DFT results

- PdCd$_{2}$ (I4/mcm): PBE (remark: doubtful: it includes the strain energy of another functional's geometry) ΔH$_{f}$ -0.3 eV atom⁻¹
- Ba$_{2}$SbTaO$_{6}$ (R$\bar{3}$): PBEsol ΔH$_{f}$ -2.6 eV atom⁻¹
- TiVSi$_{2}$ (Pmmm): SCAN (remark: doubtful: it includes the strain energy of another functional's geometry) ΔH$_{f}$ -0.4 eV atom⁻¹
- Co2Pd3Si10 (I4/mmm): SevenNet-l3i5 (machine-learned potential) (remark: doubtful: it relaxed to a cell whose proportions differ from the given one's by over 8%) ΔH$_{f}$ -0.3 eV atom⁻¹
- Sr$_{2}$OI$_{2}$ (Cmmm): WC ΔH$_{f}$ -2.4 eV atom⁻¹
- RhRu$_{2}$Ag (P3m1): AM05 ΔH$_{f}$ 0.2 eV atom⁻¹
- Fe$_{3}$Co$_{2}$Ni (Cmmm): PBEsol ΔH$_{f}$ 0.0 eV atom⁻¹
- ZnGeCS (Pmm2): PBEsol ΔH$_{f}$ 0.1 eV atom⁻¹
- L21 MnCo$_{2}$Si: r2SCAN ΔH$_{f}$ -0.5 eV atom⁻¹ [observed: formation enthalpy -169.6 kJ/mol (powder, 298 K, high-temperature direct synthesis calorimetry)]
- Ru$_{3}$IrO$_{8}$ (C2/m): MACE-MPA-0 (machine-learned potential) ΔH$_{f}$ -1.1 eV atom⁻¹
- aluminum tantalate (AlTaO$_{4}$) (P$\bar{4}$m2): PW91 ΔH$_{f}$ -2.8 eV atom⁻¹
- In$_{3}$Ga$_{4}$P$_{7}$ (R3m): PBE (remark: doubtful: it includes the strain energy of another functional's geometry) ΔH$_{f}$ -0.3 eV atom⁻¹
- HgPbSSe (R3m): PBE ΔH$_{f}$ -0.3 eV atom⁻¹
- AuScSSe (P3m1): LDA ΔH$_{f}$ -1.0 eV atom⁻¹
- Ta2Sn (P63/mmc): AM05 (remark: doubtful: it includes the strain energy of another functional's geometry) ΔH$_{f}$ 0.1 eV atom⁻¹
- Sr2TiHfO6 (Fm-3m): MACE-MPA-0 (machine-learned potential) ΔH$_{f}$ -3.4 eV atom⁻¹